Calculated properties

hexagonal ZnTe (P63mc); r2SCAN meta-GGA; V/N 28.3 Å³/atom; vs observed: volume 27.59 Å³/atom (diffraction)
wurtzite ZnSe (P63mc); DFT (PBEsol); V/N 22.5 Å³/atom; vs observed: volume 22.39 Å³/atom (diffraction)
VNbN2 (P3m1); r2SCAN meta-GGA; V/N 12.0 Å³/atom
NiFeN (P4/mmm), +1% biaxial strain in the (001) plane; DFT (PBEsol); V/N 9.4 Å³/atom
tetragonal RuSrO3 (I4/mcm), +1.5% biaxial strain in the (001) plane; DFT (PBEsol); V/N 12.1 Å³/atom; vs observed: unstrained RuSrO3 (Pnma): volume 12.08 Å³/atom (diffraction)
Cd3SeTe2 (P-3m1); SevenNet-l3i5 (machine-learned potential); V/N 27.1 Å³/atom
PtSnS2Se2 (C2/m); PBE+D3(BJ); V/N 21.2 Å³/atom
GaSc2N3 (Immm); r2SCAN meta-GGA; V/N 10.9 Å³/atom
WVTaN3 (Amm2), at 3 GPa; r2SCAN meta-GGA; V/N 9.8 Å³/atom
wurtzite InSb (P63mc); DFT (PBEsol); V/N 34.4 Å³/atom; vs observed: InSb (F-43m): volume 33.98 Å³/atom (diffraction)
MoW3S2Te6 (Pm), at 1 GPa; vdW-DF-cx; V/N 23.1 Å³/atom
L12 Pd3Fe (Pm-3m); EAM (force field); V/N 14.0 Å³/atom
VZrCr4C4 (C2/m); PET-OMat-S (machine-learned potential); V/N 10.5 Å³/atom
Ta3HfC4 (Pm-3m), +3% biaxial strain in the (111) plane; r2SCAN meta-GGA; V/N 11.9 Å³/atom
Na6CS (P-6m2); PET-MAD-S 1.6 (machine-learned potential); V/N 21.0 Å³/atom
AlCo3YSi (P6/mmm); DFT (PBE); V/N 14.2 Å³/atom
Sn2ZnCdO6 (R3); DFT (PBE); V/N 12.9 Å³/atom
Pb (Fm-3m), at 2 GPa; DFT (PBEsol); V/N 28.9 Å³/atom; vs observed: Pb (Fm-3m) at ambient pressure: volume 30.33 Å³/atom (diffraction)
InBTeF4 (F-43m); DFT (PBE); V/N 16.4 Å³/atom
MoSnSe4 (P-3m1), at 2 GPa; PBE+D3(BJ); V/N 21.2 Å³/atom
ZnCdO2 (R-3m); MACE-MPA-0 (machine-learned potential); V/N 11.8 Å³/atom
InGa5N6 (Cm), +1% uniaxial strain along [100]; DFT (PBEsol); V/N 12.0 Å³/atom
YGe2SbTe5 (P3m1), +0.75% biaxial strain in the (0001) plane; rev-vdW-DF2; V/N 30.6 Å³/atom
Cs2SeBrF6 (Fm-3m); DFT (PBEsol); V/N 22.1 Å³/atom